{"compound": "MnBiSbTe4", "system": "nanosheet", "method": "HSEsol", "net magnetization [μB per atom]": 0.71}
{"compound": "SrCaPbFeO6", "space_group": "F-43m, #216", "method": "PBE", "net magnetization [μB per atom]": 0.35}
{"compound": "ScBiFe2O6", "space_group": "C2/m", "method": "PBE+U", "net magnetization [μB per atom]": 0.95}
{"compound": "IrRhCo2", "space_group": "P2/m, #10", "method": "WC", "net magnetization [μB per atom]": 1.12}
{"compound": "PtPd2Co3Si3", "space_group": "Amm2, #38", "method": "revTPSS", "net magnetization [μB per atom]": 0.27}
{"compound": "pyrochlore Lu2Mn2O7", "method": "r2SCAN+rVV10", "net magnetization [μB per atom]": 0.55, "expt.": "saturation moment per atom = 0.4727 μB (powder, 5 K, magnetization versus field)"}
{"compound": "sodium chromite", "space_group": "C2/m, #12", "system": "at 12 GPa", "method": "revTPSS", "net magnetization [μB per atom]": 0.00}
{"compound": "FeCo7", "space_group": "P4/mmm, #123", "method": "r2SCAN", "net magnetization [μB per atom]": 1.93}